{"compound": "Cs2TeCl4Br2", "space_group": "I4/mmm", "method": "LDA", "theoretical smallest direct gap [eV]": 2.562}
{"compound": "HgZn4STe4", "space_group": "R3m", "method": "r2SCAN+rVV10", "formation energy [eV/atom]": -0.5}
{"compound": "CoPt6Ni5", "space_group": "Cmmm", "method": "PET-OMat-S (machine-learned potential)", "remark": "without LO-TO splitting", "highest zone-center phonon frequency [cm-1]": 235}
{"compound": "BaAgO2", "space_group": "P4/mmm", "system": "neutral Ag-on-Ba antisite, 32-atom cell", "method": "mBEEF", "density of states within about 0.4 eV of the Fermi level [states/eV per atom]": 0.258}
{"compound": "InAl₄As₂Sb₃", "space_group": "Cm", "method": "r²SCAN", "hole mass (harmonic mean over directions) [m_e]": 0.197, "energy of mixing from In5As2Sb3 and Al5As2Sb3 in the Cm structure [meV/atom]": 5.593}
{"compound": "Pb2SSe", "space_group": "P4/mmm", "system": "neutral Se vacancy, 32-atom cell, from the pure elements", "method": "GGA-PBEsol", "formation energy [eV]": 2.0}
{"compound": "PdIn", "space_group": "Pm-3m", "system": "Sn substituting for Pd, 1 in 16", "method": "HSE", "density of states within about 0.4 eV of the Fermi level [states/eV per atom]": 0.265}
{"compound": "GaSc₅N₆ (010) surface", "space_group": "C2/m", "system": "14.1 Å thick", "method": "vdW-DF3-opt2", "ionization energy [eV]": 3.8}
{"compound": "Co4Cu", "space_group": "I4/mmm", "system": "neutral Co vacancy (next to 12 Co), 25-atom cell, Cu-rich", "method": "HSE", "remark": "doubtful: it includes the strain energy of another functional's geometry", "formation energy [eV]": 0.8}
{"compound": "AuLaS₂ (101̄0) surface", "space_group": "R3̄m", "system": "7.7 Å thick", "method": "BEEF-vdW", "remark": "doubtful: it includes the strain energy of another functional's geometry", "surface energy [J/m2]": 0.7}
{"compound": "FeCaPN (100) surface", "space_group": "P4/nmm", "system": "7.3 Å thick", "method": "HSE", "remark": "doubtful: it includes the strain energy of another functional's geometry", "surface energy [J/m2]": 1.1}
{"compound": "Sn₄Cu₂Ni", "space_group": "R3̄m", "method": "PET-OMat-S (machine-learned potential)", "elastic constant C44 [GPa]": 30.91, "Poisson's ratio (Hill average)": 0.348, "longitudinal speed of sound in a polycrystal [km/s]": 3.811, "transverse speed of sound in a polycrystal [km/s]": 1.840, "elastic Debye temperature [K]": 227.1}
{"compound": "PdAu6Cu", "space_group": "P4/mmm", "system": "neutral Cu-on-Pd antisite, 32-atom cell", "method": "GGA-PBEsol", "density of states within about 0.4 eV of the Fermi level [states/eV per atom]": 0.314}
{"compound": "SiO₂", "space_group": "R3̄", "system": "Si-site Ga, substituted fraction x = 1/12", "method": "PBE0", "theoretical widest gap near the Fermi level [eV]": 5.325, "theoretical gap between filled and empty levels [eV]": 2.508, "net spin moment of the cell [μB]": 1, "largest spin moment on one atom [μB]": 0.472, "experiment": "undoped SiO2 (phase not stated): band gap = 9.0 eV (indirect)"}
{"compound": "NiCu", "space_group": "P63/mmc", "system": "neutral Cu vacancy, 36-atom cell, Cu-rich", "method": "HSE", "remark": "doubtful: it includes the strain energy of another functional's geometry", "formation energy [eV]": 1.0}
{"compound": "MnIr2Ni6", "space_group": "P-1", "system": "(100) surface, 8.6 Å film", "method": "GGA-PBEsol", "remark": "not the ground state", "surface energy [J/m2]": 3.2}
{"compound": "InZr₆Hf", "space_group": "P6̄m2", "system": "neutral vacant Zr site (site 2 of 2), 24 atoms per supercell", "method": "r²SCAN", "density of states within about 0.4 eV of the Fermi level [states/eV per atom]": 1.014}
{"compound": "Ca₂RaAs₂ (112̄0) surface", "space_group": "P3̄m1", "system": "9.7 Å thick", "method": "SCAN", "electron affinity [eV]": 2.4}
{"compound": "Pt₅ScAs", "space_group": "P4/mmm", "method": "HSE", "theoretical band gap [eV]": 0.0}
{"compound": "ScYSb₂ (112̄0) surface", "space_group": "P3̄m1", "system": "12.6 Å thick", "method": "GGA-PBEsol", "surface energy [J/m2]": 1.1}
{"compound": "Co₃IrRu₃", "space_group": "P3m1", "system": "Co-site Ni (site 1 of 6), with 16.7% nickel", "method": "r²SCAN", "density of states within about 0.4 eV of the Fermi level [states/eV per atom]": 0.929, "spin polarisation near the Fermi level [%]": -12.20, "net spin moment of the cell [μB]": 9.257, "largest spin moment on one atom [μB]": 2.051}
{"compound": "In₈P₅Sb₃", "space_group": "Pm", "system": "neutral Sb antisite on the In site (site 6 of 8), 32 atoms per supercell", "method": "HSE", "theoretical widest gap near the Fermi level [eV]": 0.287, "theoretical gap between filled and empty levels [eV]": 0.287}
{"compound": "ZnCu₂Au", "system": "(110)-oriented film, thickness ≈ 9 Å, indexed as {101} in the underlying tetragonal cell, Cd substituted for the outermost Au", "method": "r²SCAN", "density of states within about 0.2 eV of the Fermi level [states/eV per atom]": 0.296}
{"compound": "SrZn2AlSi", "space_group": "I4mm", "system": "(100) surface, 4.2 Å film", "method": "PET-MAD-S 1.6 (machine-learned potential)", "surface energy [J/m2]": 1.0}
{"compound": "Sn₂CdPbTe₄", "space_group": "Pmmm", "method": "MS-PBEl", "formation energy [eV/atom]": -0.3}
{"compound": "Mo₅Ta (101̄0) surface", "space_group": "P3̄m1", "system": "3.9 Å thick", "method": "HSE", "theoretical band gap [eV]": 0.0}
{"compound": "PbO₂", "space_group": "Pnma", "method": "r²SCAN", "volume [Å³/atom]": 13, "experiment": "PbO2 (P42/mnm): volume = 13.88 Å³/atom (diffraction)"}
{"compound": "Pd8Zn2Sb", "space_group": "C2/m", "system": "(110) surface, 7.7 Å film", "method": "GGA-PBEsol", "density of states within about 0.2 eV of the Fermi level [states/eV per atom]": 0.475}
{"compound": "FeTa₃", "space_group": "Pm3̄n", "method": "GAM", "density of states within about 0.4 eV of the Fermi level [states/eV per atom]": 0.797}
{"compound": "Tl₂ScLaSe₄", "space_group": "P2/m", "system": "neutral vacant Se site (next to 1 La, 2 Sc and 3 Tl), 32-atom supercell, referenced to the pure elements", "method": "r²SCAN", "formation energy [eV]": 3.8}
{"compound": "WTaN (112̄0) surface", "space_group": "P3m1", "system": "4.6 Å thick", "method": "TM", "work function [eV]": 3.8}
{"compound": "V₃Mg₂O₈ (100) surface", "space_group": "C2/m", "system": "9.8 Å thick", "method": "HSE", "remark": "doubtful: the cell isn't fully relaxed", "largest spin moment on one atom [μB]": 0.830}